Sc4Pt2GeAs (No. 6) by r2SCAN → bulk modulus B 112 GPa
Cu3AuIn4Te8 (copper gold indium telluride) (No. 1) by r2SCAN+rVV10 → bulk modulus B 52 GPa
Ta2VC2 (tantalum vanadium carbide) (No. 166) by PBEsol → bulk modulus B 275 GPa
CoIr4 intermetallic (No. 87) by r2SCAN → bulk modulus B 332 GPa
Al2(CN2)3 (R-3c) by r2SCAN+rVV10 → bulk modulus B 114 GPa
Fe6Ga intermetallic (No. 166) by r2SCAN → bulk modulus B 171 GPa
BaPd2S4 (barium palladium sulfide) (No. 11) by r2SCAN → bulk modulus B 52 GPa
perovskite NaFeF3 by r2SCAN+U → bulk modulus B 71 GPa
BaPt2O6 (P-31m) by r2SCAN → bulk modulus B 96 GPa
Ca3In2Cl8 (calcium indium chloride) (No. 12) by r2SCAN+rVV10 → bulk modulus B 19 GPa
Mg2HgZnSe4 (I-42m) by r2SCAN+rVV10 → bulk modulus B 55 GPa
low-temperature GeS2 (No. 43) by r2SCAN+rVV10 → bulk modulus B 23 GPa [experiment: GeS2 (amorphous): bulk modulus = 13.5 GPa]
BaSb2O6 (No. 162) by r2SCAN+rVV10 → bulk modulus B 100 GPa
Ba8Nb7O24 (P-3m1) by r2SCAN → bulk modulus B 141 GPa
GeRu3O8 (No. 71) by PBEsol → bulk modulus B 263 GPa
Ni3P-type Ta3Ge by LDA → bulk modulus B 222 GPa
CaF2-type FeSi2 by r2SCAN → bulk modulus B 150 GPa [experiment: FeSi2 (Cmce): bulk modulus = 243.5 GPa]
Ca2Ni9Ga (Cmmm) by r2SCAN → bulk modulus B 136 GPa
Ti2AlSb3 (titanium aluminum antimonide) (No. 115) by r2SCAN → bulk modulus B 98 GPa
Hf3Cu4Ge2 (hafnium copper germanide) (No. 189) by r2SCAN → bulk modulus B 155 GPa
Fe2GaO2(BO3) (No. 55) by r2SCAN+U → bulk modulus B 177 GPa
ScNiSn intermetallic (No. 62) by r2SCAN+rVV10 → bulk modulus B 113 GPa
Ag6ScF12 (silver scandium fluoride) (No. 148) by r2SCAN+rVV10 → bulk modulus B 73 GPa
SrAgHf7O16 (strontium silver hafnium oxide) (No. 1) by r2SCAN → bulk modulus B 161 GPa
Ti3Ga3Al2 (Pmmm) by r2SCAN → bulk modulus B 118 GPa
trirutile Li2GeF6 by r2SCAN+rVV10 → bulk modulus B 63 GPa
BaRuB (barium ruthenium boride) (No. 129) by r2SCAN → bulk modulus B 34 GPa
inverse trirutile V2WO6 by r2SCAN+U → bulk modulus B 226 GPa
UC5O6N2H2 (No. 15) by r2SCAN+rVV10 → bulk modulus B 28 GPa
LiPd2Ag3 intermetallic (No. 123) by r2SCAN → bulk modulus B 105 GPa
Zr2Co intermetallic (No. 140) by PBEsol → bulk modulus B 124 GPa [experiment: bulk modulus = 100 GPa (tetragonal CuAl2-type, 303 K, high-pressure synchrotron XRD)]
Ti3SnC (titanium tin carbide) (No. 63) by r2SCAN → bulk modulus B 140 GPa